DFT (r2SCAN) predicts that Re replacing Co in PdCoO2 delafossite (substitution level 1/7) has an average DOS within approximately ±0.4 eV of the Fermi level of 0.297 states/eV per atom, a spin polarization near the Fermi level of -11.93 % and a total spin magnetic moment of the cell of 2.367 μB. AM05 predicts that tetragonal Pt5SnP in #123 has an average DOS within approximately ±0.4 eV of the Fermi level of 0.375 states/eV per atom. DFT-PBEsol predicts that Mg2RuCoSb2 in C2/c has an average DOS within approximately ±0.4 eV of the Fermi level of 0.587 states/eV per atom, a spin polarization near the Fermi level of -0.50 % and a maximum site-projected spin moment of 0.479 μB. rev-vdW-DF2 predicts that monoclinic ordered CaPtSi0.5Ge0.5 in #4 has an average DOS within approximately ±0.4 eV of the Fermi level of 0.305 states/eV per atom. hybrid DFT (HSE06) gives In replacing Al in tetragonal LaRhAl4Si2 in #123 (substitution level 1/16) an average DOS within approximately ±0.4 eV of the Fermi level of 0.242 states/eV per atom. vdW-DF3-opt1 predicts that Ca3Cu4Ga4 in I-43m has an average DOS within approximately ±0.4 eV of the Fermi level of 0.461 states/eV per atom. HISS gives hexagonal MgRu6As4 in #187 an average DOS within approximately ±0.4 eV of the Fermi level of 0.357 states/eV per atom. Experiment gives TiCo2Al (Fm-3m) an ordered moment of 0.35 μB (for Co). r2SCAN+rVV10 predicts that Heusler TiCo2Al has an average DOS within approximately ±0.4 eV of the Fermi level of 0.347 states/eV per atom, a spin polarization near the Fermi level of 85.90 % and a maximum site-projected spin moment of 0.807 μB. DFT (r2SCAN) predicts that orthorhombic Sc4Ga3Si in #25 has an average DOS within approximately ±0.4 eV of the Fermi level of 0.668 states/eV per atom. AM05 gives Cd replacing Zn in rhombohedral Y4PtZn2Al in #166 (substitution level 1/8) an average DOS within approximately ±0.4 eV of the Fermi level of 0.609 states/eV per atom. hybrid DFT (HSE06) predicts that Sn substituting for In (next to 4 As) in In4AlN2As3 in Cm (1 in 12) has an average DOS within approximately ±0.4 eV of the Fermi level of 0.069 states/eV per atom. rVV10 predicts that tetragonal TiRhAl5 in #123 has an average DOS within approximately ±0.4 eV of the Fermi level of 0.403 states/eV per atom.